Computed values

Compound	Space group	System	Functional	Remark	Result	experiment
trigonal SiGe	P-3m1, no. 164	-	DFT (PBE)	-	elastic stiffness coefficient c33 170.7 GPa; elastic stiffness coefficient c44 47.04 GPa; ν_H 0.198; Vickers hardness predicted by an empirical model 8.409 GPa; polycrystalline P-wave velocity 6.249 km s⁻¹; v_t (polycrystal) 3.835 km s⁻¹	-
CsO3Cl	R3m	on the lattice of RbO3Cl	DFT (PBEsol)	-	elastic stiffness coefficient c33 22.26 GPa; elastic stiffness coefficient c44 12.01 GPa; ν_H 0.310; polycrystalline P-wave velocity 3.212 km s⁻¹; v_t (polycrystal) 1.685 km s⁻¹; Debye temperature from elastic wave velocities 215.8 K	-
KMgSb	P4/nmm	-	DFT (PBE)	-	elastic stiffness coefficient c33 33.59 GPa; elastic stiffness coefficient c44 11.32 GPa; ν_H 0.235; polycrystalline P-wave velocity 3.646 km s⁻¹; v_t (polycrystal) 2.144 km s⁻¹; Debye temperature from elastic wave velocities 221.5 K	-
hcp rubidium	-	-	DFT (PBEsol)	-	elastic stiffness coefficient c33 5.56 GPa; elastic stiffness coefficient c44 0.87 GPa	-
rhombohedral Cs2Ga2SO3	R-3m, no. 166	-	DFT-LDA	-	elastic stiffness coefficient c33 99.32 GPa; elastic stiffness coefficient c44 18.76 GPa; ν_H 0.345; polycrystalline P-wave velocity 4.694 km s⁻¹; v_t (polycrystal) 2.286 km s⁻¹; Debye temperature from elastic wave velocities 275.2 K	-
t-selenium	-	-	DFT (PBEsol)	doubtful: it relaxed to a cell whose proportions differ from the given one's by over 8%	elastic stiffness coefficient c33 103.0 GPa; elastic stiffness coefficient c44 38.06 GPa; ν_H 0.225; polycrystalline P-wave velocity 3.172 km s⁻¹; v_t (polycrystal) 1.890 km s⁻¹; Debye temperature from elastic wave velocities 215.7 K	C33 = 74.1 GPa, C44 = 18.3 GPa (single crystal), Poisson's ratio = 0.27 (from measured elastic constants, ultrasonic), longitudinal speed of sound = 3350 m/s (293 K), Debye temperature = 151 K (trigonal, calorimetric); Se (amorphous): transverse speed of sound = 0.96 km/s (290 K)
hexagonal BP (boron phosphide)	P-6m2, no. 187	-	rev-vdW-DF2	-	elastic stiffness coefficient c33 27.60 GPa; elastic stiffness coefficient c44 6.39 GPa	-
tetragonal Mg7La	P4/mmm, no. 123	-	DFT (PBEsol)	-	elastic stiffness coefficient c33 49.90 GPa; elastic stiffness coefficient c44 37.35 GPa	-
rhombohedral InGaO3	R3c, no. 161	-	DFT (r2SCAN)	-	elastic stiffness coefficient c33 254.3 GPa; elastic stiffness coefficient c44 71.09 GPa	-
rhombohedral Zr5Al2C3	R-3m, no. 166	-	DFT (PBEsol)	-	elastic stiffness coefficient c33 249.7 GPa; elastic stiffness coefficient c44 100.8 GPa	-
trigonal InGa2P3	P3m1, no. 156	-	DFT (r2SCAN)	-	elastic stiffness coefficient c33 174.1 GPa; elastic stiffness coefficient c44 41.99 GPa; ν_H 0.253; Vickers hardness predicted by an empirical model 7.225 GPa; polycrystalline P-wave velocity 5.757 km s⁻¹; v_t (polycrystal) 3.310 km s⁻¹	-
trigonal GaAlP2	P3m1, no. 156	-	DFT (PBEsol)	-	elastic stiffness coefficient c33 180.7 GPa; elastic stiffness coefficient c44 38.64 GPa; ν_H 0.267; Vickers hardness predicted by an empirical model 7.231 GPa; polycrystalline P-wave velocity 6.800 km s⁻¹; v_t (polycrystal) 3.837 km s⁻¹	-
trigonal WSnS3Se	P3m1, no. 156	-	PBE+D3(BJ)	-	elastic stiffness coefficient c33 47.39 GPa; elastic stiffness coefficient c44 7.52 GPa	-
CdCl2	R-3m	-	rev-vdW-DF2	-	elastic stiffness coefficient c33 22.83 GPa; elastic stiffness coefficient c44 6.75 GPa; ν_H 0.292	-
Ga4TeSeS2	P3m1	-	DFT-LDA	-	elastic stiffness coefficient c33 33.17 GPa; elastic stiffness coefficient c44 11.03 GPa; ν_H 0.245	-
rhombohedral LaAl3O6	R3, no. 146	in the InAl3O6 lattice	DFT (PBE)	-	elastic stiffness coefficient c33 392.3 GPa; elastic stiffness coefficient c44 92.61 GPa; ν_H 0.280; polycrystalline P-wave velocity 8.531 km s⁻¹; v_t (polycrystal) 4.720 km s⁻¹; Debye temperature from elastic wave velocities 733.2 K	-